First-principles data

crystal & symmetry & system & functional & remark & highest optical phonon frequency at Γ [cm-1] & measured \\
\hline
Ba4Hf3O10 & I4/mmm & - & GGA-PBEsol & without LO-TO splitting & 709 & - \\
cinnabar-type mercury telluride & - & - & optB88-vdW & without LO-TO splitting & 156 & HgTe (zinc blende, F-43m): highest zone-centre phonon = 116 cm⁻¹ (film, 1.5 K, resonant Raman scattering) \\
Li2CdSnBr6 & R3 & -1.5% biaxial strain in the (10-10) plane & GGA-PBEsol & without LO-TO splitting & 252 & - \\
Sc5AuS8 & F-43m & - & PET-OMAD-S+D3(BJ) (machine-learned potential) & without LO-TO splitting & 400 & - \\
NaCaLuH6 & P-6 & - & r²SCAN & without LO-TO splitting & 1256 & - \\
Y2Fe4Si3Ge & Amm2 & +2.4% biaxial strain in the (001) plane & PET-OMat-S (machine-learned potential) & without LO-TO splitting & 400 & - \\
Tl2At3 & I4_1/amd & - & LDA & without LO-TO splitting & 114 & - \\
K2PBr5 & I4mm & on the lattice of K2PCl5 & r2SCAN+D3(BJ) & without LO-TO splitting & 419 & - \\